First-principles data

Crystal, Space group, Case, Functional, Calculated minimum direct band gap [eV], observed
(010) MgCdSSe surface, "Pmc2_1, #26", 21.5 Å film, HSE06, 2.676, -
ZrSe2, P63mc, "sheet, 3 layers", TASK, 1.799, bulk ZrSe2 (P-3m1): smallest direct gap = 1.61 eV